crystal; symmetry; case; theory; result; measured
Ga2In2P3Sb; Cm, No. 8; -; DFT-LDA; enthalpy of formation -0.21 eV/atom; -
B2 CoFe; -; -; r2SCAN meta-GGA; enthalpy of formation -0.24 eV/atom; -
Ba2InSe5Y; Cmc2_1, No. 36; +1.5% equibiaxial strain in (001); PET-OMat-S (machine-learned potential); "E(ε) − E(0) 2.299 meV per atom; mean in-plane stress σ_∥ (positive = tensile) 0.781 GPa"; -
α-gallium oxide; R-3c, No. 167; +3% equibiaxial strain in (0001); optB88-vdW; average electron effective mass 0.20 m_e; Ga2O3 (alpha (corundum, rhombohedral), R-3c): electron mass 0.297 m_e (film, in the basal plane, infrared ellipsometry)